Within DFT-PBEsol, InAlO3 (space group R-3) is found to have a computed maximum gap around the Fermi energy of 2.578 eV and a computed HOMO-LUMO gap of 2.578 eV. Te substituting for As (site 4 of 5) in Ga5AlPAs5 (space group P3m1) (20% Te) was studied in DFT (LDA) (remark: doubtful), where its net spin magnetic moment per cell equals 0.135 Bohr magnetons and its largest single-site spin moment (m_max) equals 0.016 Bohr magnetons. Within DFT-PBEsol, intermetallic NiCuAl5 (space group R3m) is found to have an average DOS within approximately ±0.4 eV of the Fermi level of 0.390 states/eV per atom. A 2D slab of antimony telluride (space group R-3m) (2 layers) was studied in PBEsol+D3(BJ), where its electron affinity χ equals 4.36 eV. Within AM05, V_Al× (next to 3 Al, 3 Cu, 2 Ni and 3 Pt) in intermetallic PtNiCuAl2 (space group P3m1) (30-atom cell) is found to have an average DOS within approximately ±0.4 eV of the Fermi level of 0.458 states/eV per atom. A (001) thin film of intermetallic Ni2Cu3 (about 12 Å thick ({110} on the underlying cubic axes), with Au for the outermost Cu) was studied in vdW-DF-C09 (remark: doubtful), where its average DOS within approximately ±0.2 eV of the Fermi level equals 0.886 states/eV per atom. The (110) face of galena (lead sulfide) (space group Fm-3m) (8.5 Å film) was studied in rSCAN (remark: doubtful: it includes the strain energy of another functional's geometry), where its specific surface energy equals 0.31 J m-2. Within WC, Zn_In in tetragonal thallium indium diselenide (space group I4/mcm) (1 in 8) (remark: doubtful: it includes the strain energy of another functional's geometry) is found to have a substitution energy of 0.51 eV. A 2D slab of ordered Hf0.5Zr0.5VS4 was studied in r2SCAN+rVV10, where its average DOS within approximately ±0.4 eV of the Fermi level equals 0.375 states/eV per atom, its spin polarization near E_F equals 92.92 % and its largest single-site spin moment (m_max) equals 1.234 Bohr magnetons. Within DFT (LDA), a (010)-oriented Si2CGe surface (space group Cm) (8.5 Å film) is found to have an electron affinity χ of 5.05 eV. Within HSE06@PBE, lithium thiogallate (space group I-42d) is found to have a computed maximum gap around the Fermi energy of 3.838 eV and a computed HOMO-LUMO gap of 3.838 eV. Measurements on LiGaS2 (Pna21) find an optical gap of 4.02 eV (at 80 K, from a Tauc plot of absorption, on a single crystal). Within DFT-PBEsol, ordered Si1.5Ge0.5C (space group Cm) (remark: doubtful) is found to have an average DOS within approximately ±0.4 eV of the Fermi level of 0.160 states/eV per atom. Within DFT-PBEsol, ordered HgSe0.8Te0.2 (space group I-4m2) is found to have a cell parameter a of 4.414 Å, a c-axis length of 30.90 Å, a density ρ of 7.981 g cm⁻³, an average nearest-neighbor distance of 2.682 Å and a minimum atomic pair distance r_min of 2.667 Å. Within revPBE+D3(BJ), a (001)-oriented diamond-cubic germanium surface (space group Fd-3m) (5.7 Å film, hydrogen-capped) is found to have an ionization energy of 4.99 eV. the gallium indium oxide GaInO3 (space group R-3) was studied in DFT-HSE06, where its computed electronic band gap equals 3.38 eV. As measured, GaInO3 (β-Ga2O3 type, C2/m) has a band gap of 3.3 eV (approximate). ordered Al0.25In0.75P (space group P-43m) was studied in DFT-PBEsol (remark: doubtful: it includes the strain energy of another functional's geometry), where its ΔH_mix relative to InP (F-43m) and AlP (F-43m) equals 7.346 meV per atom. Within HSE06@PBE, a (010)-oriented ordered Na0.5Li0.5YSe2 surface (space group C2/m) (10.1 Å film) is found to have a computed electronic band gap of 2.46 eV. A (110) thin film of thallium iodide (about 15 Å thick, with K for the outermost Tl) was studied in DFT-PBEsol, where its electron affinity χ equals 3.15 eV. Within DFT-r2SCAN, the silver tantalum sulfide AgTaS3 (space group Cmcm) is found to have a mean atomic volume of 18.6 A^3/atom. Experiment gives AgTaS3 (Cmcm) a volume of 18.39 Å³/atom (diffraction). cubic europium(II) chloride was studied in DFT-PBEsol, where its mean atomic volume equals 26.5 A^3/atom. Ti2HfGeO8 (space group Pm) was studied in DFT-PBEsol, where its mean atomic volume equals 17.0 A^3/atom. Within DFT-PBEsol, Sn_In (site 2 of 2) in ordered K0.25Na0.75In0.5Al0.5 (space group P-4m2) (1 in 8) is found to have an average DOS within approximately ±0.4 eV of the Fermi level of 0.242 states/eV per atom. the molybdenum chromium nitride Mo3CrN4 (space group P-6m2) was studied in DFT-PBE (remark: doubtful), where its bulk modulus B_0 equals 346 GPa. Within DFT-PBEsol, a (10-11) thin film of intermetallic LaGa2 (about 9 Å thick, with Pd for the outermost Ga) is found to have a WF of 3.17 eV. Within DFT-r2SCAN, V_Zn× in intermetallic ZnAg3 (space group P6_3/mmc) (24-atom cell) (remark: doubtful) is found to have an average DOS within approximately ±0.4 eV of the Fermi level of 0.297 states/eV per atom. Within PET-OMat-S (machine-learned potential), intermetallic NbMn (space group Cmmm) is found to have a mean atomic volume of 14.7 A^3/atom. Within HSE06@PBE, the (110) face of stishovite (silica) (space group P4_2/mnm) (14.8 Å film) is found to have an ionization energy of 9.26 eV. As measured, SiO2 (amorphous) has an ionisation energy of 9.4 eV. Within DFT-PBE, CsCl-type ZrRu is found to have an average DOS within approximately ±0.2 eV of the Fermi level of 0.304 states/eV per atom. Within DFT-PBE, ordered SrHf0.5Zr0.5S2O (space group C2/m) (remark: doubtful: it includes the strain energy of another functional's geometry) is found to have a formation energy from the elements of -2.27 eV per atom. A 2D slab of BiSbTe3 (space group R3m) (3 layers) was studied in PBE+D3(BJ) (remark: doubtful), where its ionization energy equals 4.80 eV. Within HSE06@PBE, the indium aluminum phosphide In2AlP3 (space group Cc) is found to have a computed electronic band gap of 2.17 eV. the hafnium niobium carbide HfNb2C3 (space group C2/m) was studied in DFT-PBE, where its formation energy from the elements equals -0.76 eV per atom.